DFT-PBEsol run on VNiIrPt intermetallic (#47) finished: mean density of states in a window of roughly ±0.2 eV centred on E_F = 1.092 states/eV per atom, mean carrier speed at the Fermi energy = 2.316 10⁵ m/s, spin polarisation of the electronic states near the Fermi level = 31.45 %, maximum site-projected spin moment = 0.407 Bohr magnetons
HSE12s run on VWCuPt (Pmmm) finished: mean density of states in a window of roughly ±0.2 eV centred on E_F = 0.639 states/eV per atom, mean carrier speed at the Fermi energy = 4.828 10⁵ m/s
OFR2 run on CaY2Pt3 intermetallic (#123) finished: mean density of states in a window of roughly ±0.2 eV centred on E_F = 0.472 states/eV per atom
DFT-r2SCAN run on praseodymium nickel carbide PrNiC2 (#38) finished: mean density of states in a window of roughly ±0.2 eV centred on E_F = 0.505 states/eV per atom, mean carrier speed at the Fermi energy = 2.184 10⁵ m/s, spin polarisation of the electronic states near the Fermi level = 33.69 %, maximum site-projected spin moment = 2.041 Bohr magnetons
DFT-r2SCAN run on TiIrPtAu intermetallic (#47) finished: mean density of states in a window of roughly ±0.2 eV centred on E_F = 0.336 states/eV per atom, mean carrier speed at the Fermi energy = 3.214 10⁵ m/s
DFT (LDA) run on Ti2VPt intermetallic (#123), at the lattice parameters of Hf2VPt finished: mean density of states in a window of roughly ±0.2 eV centred on E_F = 1.126 states/eV per atom, mean carrier speed at the Fermi energy = 3.101 10⁵ m/s
HSE12 run on calcium nitride CaN2 (#139), at the lattice parameters of SrN2 finished: mean density of states in a window of roughly ±0.2 eV centred on E_F = 0.352 states/eV per atom, mean carrier speed at the Fermi energy = 6.580 10⁵ m/s
N12 run on NiZn5 intermetallic (#155) finished: mean density of states in a window of roughly ±0.2 eV centred on E_F = 0.318 states/eV per atom
DFT-PBEsol run on WPt2Ni intermetallic (#139) finished: mean density of states in a window of roughly ±0.2 eV centred on E_F = 0.688 states/eV per atom, mean carrier speed at the Fermi energy = 3.488 10⁵ m/s, shear modulus (VRH average) = 129.4 GPa, E_VRH = 340.5 GPa, elastic stiffness coefficient c11 = 403.3 GPa, elastic stiffness coefficient c12 = 266.2 GPa
DFT-HSE06 run on YPt2Sn intermetallic (#225) finished: mean density of states in a window of roughly ±0.2 eV centred on E_F = 0.401 states/eV per atom, mean carrier speed at the Fermi energy = 8.528 10⁵ m/s
HSE12 run on WPt2 (Immm), +3% biaxial strain in the (001) plane finished: mean density of states in a window of roughly ±0.2 eV centred on E_F = 0.386 states/eV per atom, mean carrier speed at the Fermi energy = 7.552 10⁵ m/s, strain energy = 51.62 meV per atom, average in-plane stress (σ_xx + σ_yy)/2 (tensile > 0) = 17.42 GPa
MGGAC run on CdSn3TeSSe2 (#38), at the lattice parameters of CdZn3TeSSe2 finished: mean density of states in a window of roughly ±0.2 eV centred on E_F = 0.353 states/eV per atom
vdW-DF2 run on PdCu (P-6m2) finished: mean density of states in a window of roughly ±0.2 eV centred on E_F = 0.525 states/eV per atom, mean carrier speed at the Fermi energy = 5.676 10⁵ m/s, isotropically averaged Drude plasma energy = 5.760 eV, in-plane Drude plasma frequency = 5.965 eV, c-axis Drude plasma frequency = 5.328 eV, orientation-averaged ρλ product = 9.604 10⁻¹⁶ Ω m²
HSEsol run on BiSbAs2 (#160), -1% axial strain in the [1-100] direction finished: mean density of states in a window of roughly ±0.2 eV centred on E_F = 0.109 states/eV per atom
SCAN+rVV10 run on CaScSe2 (P4/mmm) finished: mean density of states in a window of roughly ±0.2 eV centred on E_F = 0.416 states/eV per atom, mean carrier speed at the Fermi energy = 5.646 10⁵ m/s
LDA+U run on Sr2Cr3As2O2 (#119), P = 8 GPa finished: mean density of states in a window of roughly ±0.2 eV centred on E_F = 0.281 states/eV per atom, spin polarisation of the electronic states near the Fermi level = 7.83 %, maximum site-projected spin moment = 3.748 Bohr magnetons; vs measured: Sr2Cr3As2O2 (I4/mmm) at ambient pressure: ordered moment 2.68 μB (for Cr, neutron powder diffraction)